| formula | space group | case | method | average volume per atom [Å^3/atom] | experimental value |
|---|---|---|---|---|---|
| ScAlSb2 | P3m1, trigonal | under 4 GPa pressure | AM05 | 30 | - |
| wurtzite GaN | - | biaxially strained by +0.5% in the (0001) plane | Stillinger-Weber (force field) | 12 | unstrained GaN (P63mc): volume = 11.52 Å³/atom (diffraction) |
| ordered Hf0.5Ti0.5Ge | Pmma, orthorhombic | ε_[001] = -3.6%, uniaxial | PET-MAD-S 1.6 (machine-learned potential) | 17 | - |
| CaMn2Sb2 | P-3m1, trigonal | under 2 GPa pressure | DFT (PBE) | 25 | - |
| ThCr2Si2-type BaCo2As2 | - | - | DFT (PBEsol) | 19 | - |
| ZrTa2Si6 | C222 | -0.8% biaxial strain in the (010) plane | DFT (PBE) | 15 | - |
| ordered ZnS0.5Se0.5 | P3m1, trigonal | biaxially strained by +1.2% in the (0001) plane | PET-OMAD-S (machine-learned potential) | 21 | - |
| KSnAs | P63mc | - | DFT (PBEsol) | 31 | volume = 31.21 Å³/atom (diffraction) |
| Mn2PCl | P4mm | - | vdW-DF-cx | 19 | - |
| Ti2Si3C5 | P3m1 | +0.8% uniaxial strain along [1-100] | MACE-MPA-0 (machine-learned potential) | 12 | - |
| WHfO4 | Cmmm | - | DFT (PBE) | 12 | - |
| Rb4Mg3NiF12 | Cmmm, orthorhombic | - | PBE+U | 14 | - |
| WCrO4 | P-421m, tetragonal | biaxially strained by -1.5% in the (110) plane | DFT (PBEsol) | 10 | - |
| HfSnO4 | Cmmm | - | SevenNet-l3i5 (machine-learned potential) | 13 | - |
| NaLaZr2O6 | I-42m, tetragonal | biaxially strained by +2% in the (001) plane | LAK | 14 | - |
| Zr3O | R-3c, rhombohedral | - | DFT (PBE) | 18 | volume = 17.83 Å³/atom (diffraction) |
| TaVWC3 | Imm2, orthorhombic | - | DFT (PBE) | 10 | - |
| TiTaO4 | P-4m2, tetragonal | under 2.5 GPa pressure | MACE-MPA-0 (machine-learned potential) | 10 | - |
| Li5ZrNAs2 | P4/mmm | - | DFT (PBEsol) | 15 | - |
| Y3ReB7 | Cmcm, orthorhombic | - | DFT (PBEsol) | 12 | volume = 11.86 Å³/atom (diffraction) |
| Hf2PdCoSi4 | Pm, monoclinic | under 3 GPa pressure | CHGNet 0.3.0 (machine-learned potential) | 15 | - |
| BaCa2PbO | P4/mmm, tetragonal | biaxially strained by -0.5% in the (100) plane | SevenNet-0 (machine-learned potential) | 28 | - |
| Na2TaNbO6 | R3, rhombohedral | - | SevenNet-0+D3(BJ) (machine-learned potential) | 12 | - |
| In2AlSb3 | Cm, monoclinic | Cm ordered phase, 39% dissimilar pairs | PET-OMat-S (machine-learned potential) | 34 | - |
| ordered Na0.5Li0.5S | P63/mmc, hexagonal | - | DFT (PBEsol) | 19 | - |
| In8TeSeS6 | Cm, monoclinic | biaxially strained by -1% in the (010) plane | DFT (PBE) | 27 | - |
| GeCuPF | P4/mmm, tetragonal | - | r2SCAN meta-GGA | 15 | - |
| ordered ZnS0.25Se0.75 | R3m, rhombohedral | - | LDA+U | 21 | - |
| KRbCu2F6 | Fm-3m, cubic | - | PET-OMat-S (machine-learned potential) | 14 | - |
| Ni2Cu3 | C2/m, monoclinic | ε_[100] = -3%, uniaxial | r2SCAN meta-GGA | 11 | - |
| CsRbZrF6 | P-3m1, trigonal | - | DFT (PBEsol) | 18 | - |
| GeF2 | P41212, tetragonal | - | PET-OMAD-S (machine-learned potential) | 16 | GeF2 (P212121): volume = 16.73 Å³/atom (diffraction) |